DFT results

When Li₄Nb₄SO₇ (Cm, no. 8) ((001) biaxial strain, ε = +1.5%) is calculated with r2SCAN, the mean atomic volume is 10.6 Å³/atom.
When Hf₂In₂C (R3̄m, no. 166) ((0001) biaxial strain, ε = -1.5%) is calculated with PBEsol, the mean atomic volume is 18.6 Å³/atom.
We ran EAM (force field) on Ag (Im-3m) and found that its mean atomic volume is 17.2 Å³/atom. As measured, Ag (Fm-3m) has a volume of 17.06 Å³/atom (diffraction).
We ran MACE-MPA-0 (machine-learned potential) on Rb2ScRuO6 (Fm-3m) and found that its mean atomic volume is 13.6 Å³/atom.
We ran PBEsol on Ga₃AlNP₃ (R3m, no. 160) and found that its mean atomic volume is 18.0 Å³/atom.
When LiBSe₂ (I4̄2d, no. 122) (uniaxial strain ∥ [001]: -0.5%) is calculated with LDA, the mean atomic volume is 16.9 Å³/atom.
When KLaTi₂O₆ (Amm2, no. 38) is calculated with SCAN, the mean atomic volume is 11.9 Å³/atom.
When Te (Pm3̄m, no. 221) is calculated with vdW-DF2, the mean atomic volume is 37.0 Å³/atom. In experiments on Te (P3221), the volume is 33.77 Å³/atom (diffraction).
When Lu₃O (P6₃/mcm, no. 193) ((101̄0) biaxial strain, ε = +0.8%) is calculated with PBEsol, the mean atomic volume is 21.0 Å³/atom.
When Fe₄CoSn₂ (R3̄m, no. 166) is calculated with PBEsol, the mean atomic volume is 13.4 Å³/atom.
We ran r2SCAN on Li7Mg5Ni4Ag2 (Cm) (+1% biaxial strain in the (001) plane) and found that its mean atomic volume is 15.3 Å³/atom.
When FeB (P6̄m2, no. 187) (uniaxial strain ∥ [11̄00]: -0.75%) is calculated with HSE06, the mean atomic volume is 7.8 Å³/atom. In the lab, unstrained FeB (Pnma) shows a volume of 8.23 Å³/atom (300 K, diffraction).
When UCo₂Ni₂In (Pm, no. 6) is calculated with SevenNet-0 (machine-learned potential), the mean atomic volume is 14.1 Å³/atom.
We ran PBEsol on Bi₃AlO₆ (R3, no. 146) (under 9 GPa pressure) and found that its mean atomic volume is 12.7 Å³/atom.
We ran r2SCAN on Ruddlesden–Popper Ba₃Zr₂O₇ and found that its mean atomic volume is 16.1 Å³/atom.
We ran PBEsol on Ta₂Ni₇ (C2/m, no. 12) and found that its mean atomic volume is 11.7 Å³/atom.